Computed values

GaInN<sub>4</sub>SnZn (space group Pm, No. 6) by LDA+U => volume 13.0 Å³ per atom
YCu (space group Pm-3m) by DFT (LDA) => volume 19.3 Å³ per atom
tetragonal TaVCu6Zn4 (space group I4/mmm) by HISS => volume 13.2 Å³ per atom
TaTi<sub>2</sub>W<sub>5</sub> (space group C2/m, No. 12) by PET-OMAD-S (machine-learned potential) => volume 15.8 Å³ per atom
CdK<sub>2</sub>Te<sub>4</sub>Th (space group P2/m, No. 10) by DFT-PBEsol => volume 35.2 Å³ per atom
InGa2As3 (space group I-4m2) by DFT (r2SCAN) => volume 24.6 Å³ per atom
I<sub>4</sub>InNaRb<sub>2</sub> (space group P2/m, No. 10) by DFT (LDA) => volume 39.6 Å³ per atom
Be2SnZn2Se5 (space group Imm2) by optB88-vdW => volume 22.7 Å³ per atom
Al<sub>6</sub>PdY<sub>2</sub> (space group P-3m1, No. 164) by OFR2 => volume 18.7 Å³ per atom
LiMgNaS<sub>2</sub> (space group P3m1, No. 156) by vdW-DF2 => volume 20.8 Å³ per atom
Ga<sub>3</sub>P<sub>2</sub>Sb (space group Cm, No. 8) by DFT (r2SCAN) => volume 22.9 Å³ per atom
Al<sub>4</sub>As<sub>4</sub>SZn (space group R3m, No. 160), (0001) biaxial strain, ε = +1.6% by PET-OMat-S (machine-learned potential) => volume 23.5 Å³ per atom
GeSiTa<sub>2</sub>Ti<sub>2</sub> (space group P4mm, No. 99) by DFT (r2SCAN) => volume 15.8 Å³ per atom
HfSnPt2Se8 (space group P2/m), +2.4% uniaxial strain along [100] by MACE-MPA-0+D3(BJ) (machine-learned potential) => volume 23.0 Å³ per atom
Ag<sub>2</sub>Mo<sub>2</sub>RhRu<sub>3</sub> (space group Amm2, No. 38) by optPBE-vdW => volume 15.2 Å³ per atom
Ce<sub>2</sub>CuO<sub>4</sub> (space group Cmce, No. 64) by DFT (r2SCAN) => volume 13.5 Å³ per atom
Sr<sub>3</sub>Zn (space group P4/mmm, No. 123) by DFT (r2SCAN) => volume 41.9 Å³ per atom
FHO (space group P2<sub>1</sub>2<sub>1</sub>2<sub>1</sub>, No. 19), under 2 GPa pressure by r2SCAN+D3(BJ) => volume 8.3 Å³ per atom
BrClSr (space group R-3m, No. 166), (11-20) biaxial strain, ε = -0.5% by PET-MAD-S 1.6 (machine-learned potential) => volume 31.0 Å³ per atom
La2Cu2Sn (space group Cmmm) by DFT (LDA) => volume 22.9 Å³ per atom
As<sub>2</sub>W (space group C2/m, No. 12) by hybrid DFT (HSE06) => volume 16.7 Å³ per atom
As<sub>2</sub>BaGeO<sub>8</sub> (space group C2/m, No. 12), (001) biaxial strain, ε = +0.5% by DFT-PBEsol => volume 14.0 Å³ per atom
InS<sub>2</sub>Y (space group R-3m, No. 166) by MACE-MPA-0 (machine-learned potential) => volume 26.4 Å³ per atom
AlIn<sub>2</sub>Sc<sub>3</sub> (space group P4/mmm, No. 123) by hybrid DFT (HSE06) => volume 21.3 Å³ per atom
beta-O<sub>3</sub>Te by MACE-MPA-0 (machine-learned potential) => volume 12.2 Å³ per atom [experiment: volume = 11.35 Å³/atom (diffraction)]
As<sub>6</sub>Hf<sub>2</sub>HgLa<sub>2</sub>Zn (space group Pm, No. 6) by DFT (r2SCAN) => volume 23.4 Å³ per atom
AgAs<sub>2</sub>Ga<sub>3</sub>Se<sub>2</sub> (space group P-4m2, No. 115) by PET-OMAD-S (machine-learned potential) => volume 23.5 Å³ per atom
Hf<sub>2</sub>Ru<sub>3</sub>Sn (space group P-3m1, No. 164) by DFT (r2SCAN) => volume 16.6 Å³ per atom
CaInNSr<sub>2</sub> (space group P4/mmm, No. 123) by MACE-MPA-0 (machine-learned potential) => volume 28.6 Å³ per atom
AlRbS<sub>2</sub> (space group C2/c, No. 15) by DFT (r2SCAN) => volume 28.6 Å³ per atom
Cd5ZnSSe5 (space group R3), +1% biaxial strain in the (0001) plane by DFT (r2SCAN) => volume 27.5 Å³ per atom
V5MoNi2 (space group P-4m2) by PET-OMat-S (machine-learned potential) => volume 13.0 Å³ per atom